First-principles data

Within PET-OMAD-S (machine-learned potential), LaBiAl2O6 (P42/mcm, no. 132) (external pressure of 12 GPa) is found to have a mean atomic volume of 10.2 Å3/atom.
ilmenite lithium niobate was studied in revPBE, where its mean atomic volume equals 11.9 Å3/atom. When it is measured, the volume is 11.26 Å³/atom (diffraction).
Within LDA, 4H-zinc sulfide (P63mc, no. 186) is found to have a mean atomic volume of 18.6 Å3/atom. As measured, ZnS (P63mc) has a volume of 19.81 Å³/atom (4-layer polytype, diffraction).
chalcopyrite ZnGeAs2 (I-42d) (-1% uniaxial strain along [001]) was studied in PBE, where its mean atomic volume equals 23.4 Å3/atom. Experimentally, unstrained ZnGeAs2 (I-42d) has a volume of 22.40 Å³/atom (diffraction).
Within r²SCAN, Al2PAs (R3m) is found to have a mean atomic volume of 21.6 Å3/atom.
Sn2GeSiO8 (P2/m, no. 10) (under biaxial strain of +3% in the (001) plane) was studied in revPBE+D3(BJ), where its mean atomic volume equals 10.8 Å3/atom.
Within PBEsol, HfTi2CN2 (P-3m1, no. 164) is found to have a mean atomic volume of 10.3 Å3/atom.
Within rigid-ion Morse (force field), NiO (Fm-3m) (+2.4% biaxial strain in the (001) plane) (remark: not the ground state) is found to have a mean atomic volume of 9.5 Å3/atom. When unstrained NiO (Fm-3m) is measured, the volume is 9.08 Å³/atom (diffraction).